DFT results

Sc3V3Tl2C2 in P-4m2; LDA; magnetization M: 0.3 μB per atom
LiLaVAs2 in Pmmm, +2.4% biaxial strain parallel to (100); PBEsol; magnetization M: 0.4 μB per atom
CuAu-type NaBi; PBEsol; lowest zone-centre optic mode frequency (negative when imaginary): 109.3 1/cm
YTi2Ga2Sb in P4mm, at 2 GPa; AM05; mean atomic volume: 20 Å³/atom
Sc2Nb2CN3 in R-3m, -1% biaxial strain parallel to (0001); PET-MAD-S 1.6 (machine-learned potential); mean atomic volume: 11 Å³/atom
LuIn3 in Pm-3m, -2.4% biaxial strain parallel to (001); CHGNet 0.3.0 (machine-learned potential); mean atomic volume: 24 Å³/atom [measured: unstrained LuIn3 (Pm-3m): volume = 23.59 Å³/atom (diffraction)]
TiWGa6 in C2/m; PBE; ΔHf: -0.1 eV/atom
MgSnO2 in R-3m; PBEsol; mean atomic volume: 12 Å³/atom